Calculated properties

Crystal; Symmetry; Case; Method; Volume [Å³ per atom]; experiment
orthorhombic Li₂N₃Br; Ibam; -; DFT (PBE); 17.9; -
monoclinic Sc₂Mg₃Si₃O₁₂; P2₁/c; -; r2SCAN meta-GGA; 11.2; -
triclinic K₃BO₃; P-1; -; DFT (PBE); 19.3; -
rhombohedral HfPbBa₂O₆; R32; -; HSE06 hybrid DFT; 15.0; -
orthorhombic Ag₂KCs₂Cl₅; Immm; -; r2SCAN+rVV10; 31.3; -
PdTi2S4; Cm; -; r2SCAN meta-GGA; 19.0; -
orthorhombic Zn₂Ni₃Mg₅; Cmcm; -; r2SCAN meta-GGA; 15.7; -
orthorhombic VLi₃O₄; Cmcm; -; r2SCAN+U; 10.9; VLi3O4 (Pmn21): volume 10.65 Å³/atom (diffraction)
tetragonal IrThPN; P4/nmm; NSP calculation; r2SCAN meta-GGA; 17.2; -
hexagonal PdCs₂; P6₃/mmc; -; DFT (PBE); 44.3; -
orthorhombic AlCo₄Y; Cmmm; -; r2SCAN meta-GGA; 14.6; -
ZnBe2Se3; Cmc21; -; r2SCAN+rVV10; 18.7; -